DFT results

## TiMo, (001) film, approximately 10 Å thick, {211} in cubic notation, with niobium replacing the outermost titanium
PBEsol results
theoretical band-gap energy: 0.00 eV

## Hf₃ZrO₈ (Pmm2), Y_{Hf} defect (site 2 of 2), 1 of 6 replaced
PBEsol results
theoretical max. energy gap near EF: 4.490 eV
theoretical highest occupied to lowest unoccupied eigenvalue gap: 0.000 eV

## Sc₂O₃ (scandium oxide) (R3̄c)
SevenNet-l3i5 (machine-learned potential) results
cell volume per atom: 12.0 Å3/atom
expt.: Sc2O3 (Ia-3): volume 11.80 Å³/atom (diffraction)

## VW₂N₃ (Amm2), Sn_{W} defect (site 1 of 2), 25% Sn-doped
r2SCAN results
remark: doubtful: the average over energy may be far from the value at the Fermi level itself, and can even change the other way
density of electronic states g(E) within roughly 0.4 eV on either side of the Fermi level: 0.403 states/eV per atom

## ThSiS (I4/mmm), Ge_{Si} defect, 1 of 10 replaced
PBEsol results
remark: doubtful
density of electronic states g(E) within roughly 0.4 eV on either side of the Fermi level: 0.222 states/eV per atom

## chalcopyrite silver indium selenide, (110)-oriented surface, 6.4 Å thick layer
PBE+D3 results
ionization potential (IP): 5.57 eV

## PbSe (lead selenide), (110) film, ~13 Å thick
LDA results
ionization potential (IP): 4.96 eV

## ZnCo2S4 (Fd-3m), neutral Co vacancy, 28-atom cell, from the pure elements
PBEsol results
remark: doubtful: it includes the strain energy of another functional's geometry
formation enthalpy: 3.38 eV

## marshite (copper(I) iodide), (110)-oriented surface, 10.6 Å thick layer
PET-MAD-S 1.6+D3(BJ) (machine-learned potential) results
surface energy per unit area: 0.30 J/m^2

## MgS (magnesium sulfide) (P6₃mc), (101̄0)-oriented surface, 10.3 Å thick layer
HSE06@PBE results
ionization potential (IP): 6.80 eV

## SnP2S6 (R3), sheet, 1 layer
HSE06@PBE results
E_vac − E_CBM: 4.61 eV

## GaBAs₂ (R3m), (112̄0)-oriented surface, 14.9 Å thick layer
PBE results
E_vac − E_CBM: 4.41 eV

## GeSb2Se2Te2 (R3m), neutral Sb vacancy (site 2 of 2), 28-atom cell, from the pure elements
rev-vdW-DF2 results
formation enthalpy: 1.30 eV

## tetragonal diiron boride (I4/mcm)
LDA results
net magnetization: 1.04 μB per atom
expt.: saturation moment per atom 1.27 μB (extrapolated to 0 K)

## LiAg3 (Fmmm)
revTPSS results
density of electronic states g(E) within roughly 0.4 eV on either side of the Fermi level: 0.278 states/eV per atom

## Cd5S2SeTe2 (R3m), (11-20) surface, 4.3 Å film
LAK results
ionization potential (IP): 5.86 eV

## SnPbGe₂Se₄ (Pm)
rVV10 results
density ρ: 5.944 g/cm^3
average nearest-neighbor distance ⟨dNN⟩: 2.707 angstrom
a: 4.514 angstrom
unit-cell parameter b: 4.144 angstrom
c: 11.76 angstrom
interaxial angle β in the conventional cell: 90.92 degrees

## In₆Al₂P₆SbAs (Cm)
PBEsol results
cell volume per atom: 25.2 Å3/atom

## Au₄O₃S₃ (C2), (100)-oriented surface, 12.9 Å thick layer
PBEsol results
ionization potential (IP): 5.79 eV

## Sb₂Se₃ (antimony selenide) (Pnma), sheet, 2-layer
PBE+D3(BJ) results
average nearest-neighbor distance ⟨dNN⟩: 2.676 angstrom
vertical distance between the top and bottom atoms: 11.22 angstrom
average interlayer spacing: 5.962 angstrom

## Hg₄TiGeSe₈ (C2), Vac_{Hg}⁰ defect (site 2 of 3), 28-site supercell
PBEsol results
theoretical max. energy gap near EF: 0.590 eV
theoretical highest occupied to lowest unoccupied eigenvalue gap: 0.590 eV

## BeSnAs₂ (R3m)
BLYP+D3(BJ) results
remark: doubtful
shear modulus (VRH average): 45.54 GPa
Young's modulus (Voigt–Reuss–Hill average): 118.8 GPa
stiffness matrix element C11: 178.6 GPa
stiffness matrix element C12: 85.37 GPa
stiffness matrix element C13: 51.13 GPa
stiffness matrix element C33: 181.5 GPa

## Y2BiO2 (I4/mmm)
LDA results
theoretical band-gap energy: 0.00 eV
expt.: band gap 0 eV (a metal, no gap)

## Hf₆ZrTiN₈ (Cm)
r2SCAN results
density of electronic states g(E) within roughly 0.4 eV on either side of the Fermi level: 0.261 states/eV per atom